[DSH] Cl2 H1 K3 (P3̄m1), lattice parameters set to Rb₃HCl₂ values: theoretical energy band gap = 6.38 eV
[r²SCAN+rVV10] PbP2Te4 (R-3m), on the lattice of PbAs2Te4: theoretical energy band gap = 0.42 eV
[HSE] Br6 Ga1 Lu1 Rb2 (R3̄): theoretical energy band gap = 4.36 eV
[MGGAC] Ga4BAs5 (R3m): theoretical energy band gap = 0.77 eV
[HSE] Cu2 Zr3 (I4/mmm), at a pressure of 4 GPa: theoretical energy band gap = 0.00 eV
[HSE] BaSrTa2O6 (P4/mmm): theoretical energy band gap = 0.00 eV
[HSE] CdCu (P-6m2), on the lattice of AuCu: theoretical energy band gap = 0.00 eV
[HSE] In1 S1 (Pnnm), (100)-plane biaxial strain: -3.6%, cell clamped out of plane (remark: doubtful: the result may owe much to the strain of another method's geometry): theoretical energy band gap = 2.31 eV [experimental value: unstrained In1 S1 (β, orthorhombic, Pnnm): band gap = 2.07 eV (indirect)]
[rVV10] β-InSe: theoretical energy band gap = 0.00 eV [experimental value: band gap = 1.34 eV (single crystal, 17 K, optical absorption edge)]
[HSE] Cu1 Mg1 Pt1 Zn3 (Amm2): theoretical energy band gap = 0.00 eV
[HSE12] InAl2As3 (Imm2): theoretical energy band gap = 2.18 eV
[HSE12] Cr1 Cu2 S4 (I4̄2m): theoretical energy band gap = 1.49 eV
[GGA-PBEsol] ordered SnSe₀.₂₅Te₀.₇₅ (R3̄m): theoretical energy band gap = 0.00 eV
[HSE] Ca2 Ni2 Zn1 (Immm), (100)-plane biaxial strain: +1.6%, cell clamped out of plane: theoretical energy band gap = 0.00 eV
[DD-r²SCANH] Cd1 Mg1 O6 Zn4 (P3m1): theoretical energy band gap = 2.53 eV
[AM05+U] Au5 Sc1 (F4̄3m): theoretical energy band gap = 0.00 eV